Computed values

| Compound | Space group | Case | Method | Remark | Result | measured |
|---|---|---|---|---|---|---|
| Ni2GeO4 | Fd-3m | - | HSE | - | largest spin moment on one atom 1.712 μB; median energy of the optical transitions 11.35 eV | ordered moment 2.2 μB (spinel, for Ni, neutron diffraction) |
| Gd2Sn2O7 | Fd-3m | +5.4% shear strain between [110] and [001] | HSE | - | largest spin moment on one atom 6.844 μB | unstrained Gd2Sn2O7 (pyrochlore, Fd-3m): ordered moment 6 μB (for Gd, 0.1 K, powder neutron diffraction) |
| LuFe10P2 | P4/nmm | - | GGA-PBE | - | largest spin moment on one atom 2.330 μB | - |
| AlBaO<sub>6</sub>Ti<sub>2</sub> | #8 | -1% [001] uniaxial strain | r²SCAN | - | largest spin moment on one atom 0.756 μB; energy relative to the unstrained cell 1.232 meV/atom; uniaxial stress, positive in tension -3.236 GPa | - |
| tetragonal double perovskite strontium iron niobate | - | - | GGA-PBEsol | not the ground state | largest spin moment on one atom 3.904 μB | - |
| ClF<sub>3</sub>Ti | #221 | - | LAK | - | largest spin moment on one atom 0.437 μB | - |
| NpNi2Pb2 | I4/mmm | - | HSE | doubtful: the cells may be in different spin or electronic states, so their differences needn't come from the stated change | largest spin moment on one atom 4.002 μB | - |
| LaCrCl2F4 | I4/mmm | -1% biaxial strain in the (001) plane | HSE12s | - | largest spin moment on one atom 2.893 μB | - |